First-principles data

Within HSE06@PBE, a sheet of In2SeS (space group Cm) (2 layers) (remark: doubtful) is found to have an ionization potential (IP) of 6.2 eV.
Within HSE06+D3(BJ), the (100) tetragonal In3P2Sb surface (space group I-4m2, tetragonal) (4.3-Å-thick slab) is found to have an ionization potential (IP) of 5.1 eV.
Within DFT (PBE), the (010) orthorhombic ordered Si0.5Ge0.5 surface (space group Imm2, orthorhombic) (H-passivated thin film, t = 11.9 Å) is found to have an ionization potential (IP) of 4.5 eV.
Within DFT (PBEsol), the (11-20) trigonal In2GaAs2Sb surface (space group P3m1, trigonal) (8.6-Å-thick slab) is found to have an ionization potential (IP) of 4.8 eV.
the (001) monoclinic LuTaO4 surface (space group P2/c, monoclinic) (7.9-Å-thick slab) was studied in DFT (PBE), where its ionization potential (IP) equals 6.3 eV.
the (11-20) rhombohedral Ge4Si3C surface (space group R3m, rhombohedral) (7.5-Å-thick slab) was studied in r2SCAN meta-GGA, where its ionization potential (IP) equals 4.9 eV.
A sheet of InGaSSe was studied in DFT (PBEsol) (remark: doubtful), where its ionization potential (IP) equals 5.9 eV.
The (001) surface of SrCuO2 (space group Cmcm) (8.0 Å film) was studied in LDA+U, where its ionization potential (IP) equals 4.6 eV.
Within DFT-LDA, a (11-20) film of Ga2PSb (about 8 Å thick ({110} on the underlying cubic axes), with Bi for the outermost Sb) is found to have an ionization potential (IP) of 4.8 eV.
Within RPBE, the (110) orthorhombic Ta2O5 surface (space group Cmmm, orthorhombic) (3.7-Å-thick slab) is found to have an ionization potential (IP) of 6.5 eV.
Within DFT-LDA, the (110) 3C-SiC surface (H-passivated thin film, t = 4.6 Å) is found to have an ionization potential (IP) of 5.4 eV.
the (10-10) wurtzite GaN surface (space group P63mc, hexagonal) (5.5-Å-thick slab) was studied in HSE06@PBE, where its ionization potential (IP) equals 6.6 eV. In experiments on GaN (P63mc), the ionisation energy is 7.5 eV (p-type; sum of electron affinity and band gap).
The (100) surface of Sr2HfTiO6 (space group I4/m) (5.6 Å film) was studied in LDA+U, where its ionization potential (IP) equals 5.3 eV.
A two-dimensional structure of rhombohedral HfZrTiS6 (space group R3, rhombohedral) (2-layer-thick film) was studied in DFT-LDA, where its ionization potential (IP) equals 6.3 eV.
The (100) surface of Ga3As2P (space group I-4m2) (10.0 Å film) was studied in r2SCAN+rVV10, where its ionization potential (IP) equals 5.3 eV.
the (11-20) trigonal Zn2PI surface (space group P3m1, trigonal) (4.0-Å-thick slab) was studied in PBE0@PBE, where its ionization potential (IP) equals 6.8 eV.
The (10-10) surface of wurtzite ZnO (space group P63mc) (5.7 Å film) was studied in HSE06@PBE, where its ionization potential (IP) equals 7.3 eV. When it is measured, the ionisation energy is 7.82 eV ((10-10) face).
the (100) gamma-AlH3 surface (8.1-Å-thick slab) was studied in DFT (PBEsol), where its ionization potential (IP) equals 5.4 eV.
Within r2SCAN meta-GGA, the (010) monoclinic ordered Si0.5Sn0.5 surface (space group Cm, monoclinic) (H-passivated thin film, t = 8.4 Å) is found to have an ionization potential (IP) of 4.7 eV.
A sheet of Janus SnSSe (space group P3m1) (3 layers) was studied in PBE+D3 (remark: doubtful), where its ionization potential (IP) equals 6.3 eV.
Within DFT (PBE), the (110) monoclinic GaAlO3 surface (5.8-Å-thick slab) is found to have an ionization potential (IP) of 7.1 eV.
Within DFT-LDA, a two-dimensional structure of monoclinic Ga4N3Cl3 (space group Cm, monoclinic) (layer number N = 1) (remark: doubtful) is found to have an ionization potential (IP) of 6.9 eV.
the (001) tetragonal rutile VO2 surface (4.3-Å-thick slab) was studied in r2SCAN meta-GGA, where its ionization potential (IP) equals 5.3 eV.
Within HSE06@PBE, a slab cut parallel to the (0001) plane of Rh2S3 (thickness ~8 Å, In replacing the outermost Rh atoms) is found to have an ionization potential (IP) of 6.1 eV.